crystal  space group  case  functional  remark  compression modulus [GPa]  experiment
Li5GaN2Te  P4/mmm  -  PET-OMat-S (machine-learned potential)  -  37  -
CrO₆Se₂  P2₁/c  -  PET-OMat-S (machine-learned potential)  -  30  -
CdIn₄O₈Zn  F4̄3m  -  SevenNet-l3i5 (machine-learned potential)  -  137  -
AsKMg  P4/nmm  -  DFT (PBEsol)  -  29  -
LaO₆Ti₂Y  P4/mmm  -  MACE-MPA-0 (machine-learned potential)  -  210  -
GeNiZr  F4̄3m  on the lattice of TiNiGe  DFT (PBEsol)  -  250  -
Bi₅SbSe₄Te₅  Cm  -  GFN1-xTB (tight binding)  -  39  -
AlN₂Y  P4/mmm  at 3 GPa  PET-OMAD-S (machine-learned potential)  -  192  -
cubic O₃PbZr  Pm3̄m  -  DFT (PBE)  -  156  O3PbZr (orthorhombic perovskite, Pbam): bulk modulus = 154 GPa
HfN₄TiZr₂  P2/m  -  PET-OMAD-S (machine-learned potential)  -  247  -
rutile (O₂Ti)  -  -  DFT (PBE)  -  208  bulk modulus = 206 GPa (rutile)
ITl  Fm3̄m  -  DFT (LDA)  -  23  ITl (Cmcm): bulk modulus = 17.1 GPa
AlGaO₆Sc₂  R3  -  PET-OMat-S (machine-learned potential)  -  189  -
B₂NP  P6̄m2  -  rev-vdW-DF2  -  93  -
As₂In₆P₃Sb  P4̄m2  -  PET-OMAD-S (machine-learned potential)  -  55  -
AgCs₃O  P6₃/mmc  -  DFT (PBEsol)  -  8  -
FeNiO₂  Fd3̄m  -  PET-OMat-S (machine-learned potential)  not the ground state  163  -
CNVZr  P4/mmm  -  DFT (r2SCAN)  doubtful  270  -
CdMgO₂  P3m1  on the lattice of MgZnO2  MACE-MPA-0 (machine-learned potential)  -  203  -
Na4Cl3Br  I4/mmm  -  MACE-MPA-0+D3(BJ) (machine-learned potential)  -  24  -
Ge₃Pb  C2/m  -  DFT (PBE)  -  45  -
IO₄Rb  F4̄3m  -  MACE-MPA-0 (machine-learned potential)  -  12  -
O₈SiSn₃  R3̄  -  DFT (LDA)  -  254  -
ZrO2  P42/nmc  -  PET-MAD-S 1.6+D3(BJ) (machine-learned potential)  -  182  ZrO2 (ZrO2 type, 7-coordinated, P21/c): bulk modulus = 210 GPa
LaYGa2O6  P-3m1  -  SevenNet-0 (machine-learned potential)  -  152  -
GeSn  Pmma  -  SevenNet-l3i5 (machine-learned potential)  -  53  -
wurtzite TeZn  -  -  PBEsol+D3(BJ)  -  59  TeZn (F-43m): bulk modulus = 51 GPa
HfO₆PbSr₂  Fm3̄m  -  SevenNet-l3i5 (machine-learned potential)  -  132  -
MnFe2Ni  P4mm  -  MEAM (force field)  -  165  -
V₂W  Fd3̄m  on the lattice of TaV2  DFT (r2SCAN)  -  194  -
SSeZn₂  P3m1  -  DFT (LDA)  -  77  -
zinc blende OZn  -  -  DFT (r2SCAN)  -  150  OZn (P63mc): bulk modulus = 141.4 GPa